crystal; symmetry; case; method; remark; result; measured
SrWO4; P2/c; -; HSE06+BSE; -; "Eb (lowest direct exciton) 1.424 eV; E_opt (first bright exciton) 3.643 eV; RI at 589 nm (incl. excitons) 2.102"; SrWO4 (scheelite, I41/a): refractive index 1.9267 (single crystal, at 435.8 nm, in the basal plane, minimum deviation prism)
O9 Pb1 Sn2 Sr3; P3̄m1, no. 164; -; DFT (PBEsol); -; V/N 14.0 Å^3/atom; -
MgZn3Se4; P-43m; -; WC; -; calculated minimum direct band gap 1.444 eV; -
Nb1 Si1 V2; Ama2, no. 40; -; HISS+SOC; -; electronic density of states near the Fermi level (within about 0.2 eV) 0.601 states/eV per atom; -
Hg2 Pb1 Se6 Zn3; Pmm2, no. 25; -; WC; -; calculated minimum direct band gap 0.476 eV; -
RaSr2RhO5; Immm; -; PET-MAD-S 1.6 (machine-learned potential); -; K0 92 GPa; -
HfZr2Ru4Ge2Si2; Immm; -; r2SCAN meta-GGA; -; Debye temperature (elastic) 409.8 K; -
Fe1 In1 La3 S7; P6₃, no. 173; -; DFT-LDA; not the ground state; net spin moment 0.33 Bohr magnetons per atom; -
C4H6Cl10Ge4; P-1; -0.5% uniaxial strain along [010]; HISS; -; calculated minimum direct band gap 6.009 eV; -
C₅₁H₃₃Cl₃O₄S₄; P1, no. 1; -; rVV10; -; calculated band-gap energy 2.48 eV; -
Al5 Rh1 Zr1; P4/mmm, no. 123; -2.4% biaxial strain in the (100) plane, other dimensions held; HSE06 hybrid DFT; -; electronic density of states near the Fermi level (within about 0.2 eV) 0.228 states/eV per atom; -
RbMgCrCl6; P312; spins alternating (0001) planes; DFT (PBEsol); -; calculated band-gap energy 1.93 eV; -
ordered KZr₀.₅Ti₀.₅O₃; Cm, no. 8; -0.8% uniaxial strain along [100]; GW (G₀W₀@r2SCAN); -; calculated minimum direct band gap 4.651 eV; -
C4 Ge4 La1; P6̄m2, no. 187; -; PET-OMAD-S (machine-learned potential); without LO-TO splitting; highest-frequency Γ mode without LO–TO splitting 884 1/cm; -
Al1 As1 Se1; P2₁/m, no. 11; -; HSE06+D3; -; V/N 26.9 Å^3/atom; -
Ni7Cu3; C2/m; -; MACE-MPA-0 (machine-learned potential); -; V/N 11.2 Å^3/atom; -
Bi1 Ho1 Ni1; F4̄3m, no. 216; -; WC; -; "electronic density of states near the Fermi level (within about 0.2 eV) 5.913 states/eV per atom; average band velocity magnitude at EF 0.298 10⁵ m/s; near-EF spin polarization -96.70 %; maximum site-projected spin moment 3.675 Bohr magnetons"; -
tungsten (W); Fm3̄m, no. 225; -; DFT-LDA; doubtful: the cell is unstable against strain in DFT; "elastic stiffness constant C11 86.75 GPa; elastic stiffness constant C12 427.2 GPa; elastic stiffness constant C44 -122.9 GPa"; -
Cu1 Li1 Sn1 Te3; P2₁/m, no. 11; -; PET-OMAD-S (machine-learned potential); -; "GH 14.91 GPa; Hill Young's modulus EH 38.66 GPa; Poisson's ratio (Voigt–Reuss–Hill average) 0.297; polycrystalline longitudinal sound velocity 2.909 km/s; transverse acoustic velocity vT in polycrystalline form 1.564 km/s; Debye temperature (elastic) 175.5 K"; -
dizirconium carbide (Zr₂C); Pnma, no. 62; -; PET-OMat-S (machine-learned potential); -; formation enthalpy -0.64 eV/atom; -
Co2 Pd1 Pt1; Pmmm, no. 47; -; EAM (force field); -; V/N 13.0 Å^3/atom; -
C₅H₅NO₃S; P2₁/c, no. 14; at 6 GPa; r2SCAN+rVV10; -; V/N 8.0 Å^3/atom; C5H5NO3S (P21/c) at ambient pressure: volume 10.26 Å³/atom (298 K, diffraction)
Al4 Ga3 N1 P6; R3m, no. 160; -; PET-MAD-S 1.6 (machine-learned potential); -; formation enthalpy -0.55 eV/atom; -
Zr3AlN; Cmcm; +0.8% biaxial strain in the (010) plane; HSE06 hybrid DFT; -; V/N 17.5 Å^3/atom; -
CdTeMoO6; P-421m; +2% uniaxial strain along [110]; r2SCAN+rVV10; -; "strain-induced change in total energy 2.024 meV/atom; stress along the uniaxial loading direction (positive for tension) 2.324 GPa"; -
Cl5 Cs1 F1 Tc1 Tl1; P4mm, no. 99; -; r2SCAN+SOC; -; V/N 27.3 Å^3/atom; -
Pb4Ga4GeS12; P-421c; -; DFT (PBEsol); -; wavenumber of the lowest-lying optical phonon at the Brillouin zone centre (negative if imaginary) 28.42 1/cm; -
Ni1 Ta7; Im3̄m, no. 229; +0.75% biaxial strain in the (110) plane; MACE-MPA-0 (machine-learned potential); -; "strain-induced change in total energy 1.463 meV/atom; direction-averaged in-plane stress σip (positive for tension) 1.776 GPa"; -
Ag3 P11; Cm, no. 8; -; DFT (PBEsol); -; V/N 19.8 Å^3/atom; volume 20.31 Å³/atom (diffraction)
C1 O1 Te1; R3m, no. 160; -; vdW-DF3-opt1; -; V/N 25.6 Å^3/atom; -
C₈H₇ClO₂Ru; P1̄, no. 2; -; rVV10; -; calculated minimum direct band gap 2.498 eV; -
Cs3 Ga1 O6 Tl2; C2/m, no. 12; +1.5% biaxial strain in the (010) plane; HSE06 hybrid DFT; -; "distance from cesium to the furthest atom in its first coordination sphere 3.447 Å; out-of-plane strain ε⊥ for the (010) orientation -1.346 %"; -